With MACE-MPA-0 (machine-learned potential), we obtain for a (11-20)-oriented surface of Ba$_2$AgSi (R3m, No. 160) (d$_{slab}$ = 6.8 Å) a surface energy of 0.49 J/m².

Calculations on the point defect V$_{\mathrm{Zr}}^{0}$ (site 2 of 4) in HfZr$_4$TiN$_6$ (P3m1, No. 156) (supercell of 36 atoms) with DFT (PBEsol) yield a density of states within about 0.4 eV of the Fermi level of 0.314 states/eV per atom.

With r2SCAN meta-GGA, we obtain for a neutral Al-on-Cu antisite (site 4 of 4) in Cu4Ga3AlSe8 (P1) (32-atom cell) a calculated widest gap near the Fermi level of 0.624 eV and a calculated gap between filled and empty levels of 0.000 eV.

Calculations on the point defect Bi$_{\mathrm{Si}}$ in pentatitanium trisilicide (P6$_3$/mcm, No. 193) (site fraction 1/18) with MGGAC yield a density of states within about 0.4 eV of the Fermi level of 0.655 states/eV per atom.

With SevenNet-l3i5 (machine-learned potential), we obtain for K$_2$NaNbO$_4$ (I-4, No. 82) a volume of 20.2 Å³ per atom.

With r2SCAN meta-GGA, we obtain for the point defect As$_{\mathrm{Nb}}$ in A15 triniobium aluminide (site fraction 1/24) a lattice constant a of 5.182 Å, a mean distance from the doped site to its 14 nearest neighbours of 3.058 Å and a change in volume per atom of -0.030 %.

Calculations on an atomically thin sheet of WSSe (Pmma, No. 51) (4 monolayers) with HSE06+D3(BJ) (remark: doubtful) yield a mean electron mass of 0.42 electron masses.

Calculations on an atomically thin sheet of Zr$_3$VTe$_8$ (R-3m, No. 166) (1 ML) with r2SCAN+D3(BJ) yield a work function of 5.27 eV.

With vdW-DF3-opt1, we obtain for an atomically thin sheet of zirconium disulfide (R-3m, No. 166) (2 monolayers) an ionization potential of 6.50 eV. Experiment gives ZrS2 (P-3m1) an ionisation energy of 6.9 eV (single crystal, (001) face, photoemission threshold).

Calculations on the point defect V$_{\mathrm{Pt}}^{0}$ in Pt$_2$Pd$_9$Ag (P4/mmm, No. 123) (supercell of 24 atoms) with HISS yield a density of states within about 0.4 eV of the Fermi level of 0.934 states/eV per atom.

With SOGGA, we obtain for the point defect O$_{\mathrm{i}}^{0}$ in LaCu$_4$P$_3$ (P4/mmm, No. 123) (supercell of 32 atoms) a density of states within about 0.4 eV of the Fermi level of 0.355 states/eV per atom.

With r2SCAN meta-GGA, we obtain for ordered Si$_{0.5}$Ge$_{0.4}$Sn$_{0.1}$ (C2, No. 5) a lattice constant a of 12.57 Å, a lattice constant b of 5.641 Å and a lattice constant c of 8.908 Å.